{"formula": "PtZn2Al", "sg": "P6_3/mmc, hexagonal", "xc": "DFT-HSE06", "computed bandgap [eV]": 0.0}
{"formula": "Ru3CoCu6Al2", "sg": "Cm", "case": "+4.5% uniaxial strain along [010]", "xc": "DFT-HSE06", "computed bandgap [eV]": 0.0}
{"formula": "BaCuPS4", "sg": "I-4, tetragonal", "xc": "r2SCAN0", "computed bandgap [eV]": 4.3}
{"formula": "ScRhSnAl4", "sg": "P4/mmm, tetragonal", "case": "ε_biax = +1% in the (100) plane, all other strains zero", "xc": "DFT-HSE06", "computed bandgap [eV]": 0.0}
{"formula": "NaYSSe", "sg": "R3m, rhombohedral", "xc": "PBE0", "computed bandgap [eV]": 3.6}
{"formula": "ZrNb2VN4", "sg": "P2/m, monoclinic", "case": "(100)-layered antiferromagnetic order", "xc": "DFT-r2SCAN", "computed bandgap [eV]": 0.0}
{"formula": "SrTi2O4", "sg": "Cmcm, orthorhombic", "case": "constrained to the CaTi2O4 lattice", "xc": "DFT-PBEsol", "computed bandgap [eV]": 0.0}
{"formula": "Lu2CCl2", "sg": "R-3m, rhombohedral", "xc": "rev-vdW-DF2", "computed bandgap [eV]": 0.9}
{"formula": "Hf2GeSiO8", "sg": "P-4m2, tetragonal", "case": "ε_biax = +0.5% in the (001) plane", "xc": "HSE06@PBE", "computed bandgap [eV]": 4.4}
{"formula": "Pt2Ni3CuAl6", "sg": "Amm2, orthorhombic", "xc": "DFT-HSE06", "computed bandgap [eV]": 0.0}
{"formula": "ramsdellite TiO2", "sg": "Pnma, orthorhombic", "case": "ε_biax = +2% in the (100) plane", "xc": "DFT-r2SCAN", "computed bandgap [eV]": 2.9, "lab value": "unstrained TiO2 (phase not stated): band gap 3.03 eV (0 K)"}
{"formula": "AgPbOBr", "sg": "P4/nmm", "xc": "DD-RSH-CAM", "computed bandgap [eV]": 2.0}
{"formula": "Ta2WVSe8", "sg": "P3m1, trigonal", "xc": "DFT-HSE06", "computed bandgap [eV]": 0.0}
{"formula": "SrScAg2Ga2", "sg": "P-3m1, trigonal", "case": "uniaxial [0001] strain of +1.5%", "xc": "DFT-HSE06", "computed bandgap [eV]": 0.0}
{"formula": "YGa", "sg": "Cmcm", "case": "+2% uniaxial strain along [100], other dimensions held", "xc": "DFT-HSE06", "computed bandgap [eV]": 0.0}
{"formula": "Mg2SnTe4", "sg": "I-42m, tetragonal", "xc": "GW (G0W0@PBE)", "computed bandgap [eV]": 2.0}
{"formula": "MnPt4Cd3", "sg": "Pmmm", "xc": "PBEsol+DMFT", "computed bandgap [eV]": 0.0}
{"formula": "MnPt5Sb", "sg": "P4/mmm", "xc": "DFT-r2SCAN", "computed bandgap [eV]": 0.0}
{"formula": "Nb2AuAl3", "sg": "R-3m, rhombohedral", "xc": "N12", "computed bandgap [eV]": 0.0}
{"formula": "Y2O3", "sg": "Pbca", "xc": "DD-RSH-CAM", "computed bandgap [eV]": 7.5, "lab value": "Y2O3 (Ia-3): optical gap 5.61 eV (polycrystal, Tauc analysis of the UV absorption edge)"}
{"formula": "La2Sc3LuO9", "sg": "P3m1, trigonal", "case": "constrained to the La2Y3LuO9 lattice", "xc": "DFT-r2SCAN", "computed bandgap [eV]": 3.6}
{"formula": "stannite Cu2CdSnSe4", "sg": "I-42m, tetragonal", "xc": "PBE0", "computed bandgap [eV]": 1.2, "lab value": "band gap 0.94 eV (stannite, direct)"}
{"formula": "C10H6O6", "sg": "C2/c, monoclinic", "xc": "r2SCAN+D3(BJ)", "computed bandgap [eV]": 2.5}
{"formula": "Zr4Ti2TaBi", "sg": "Amm2", "xc": "DFT-HSE06", "computed bandgap [eV]": 0.0}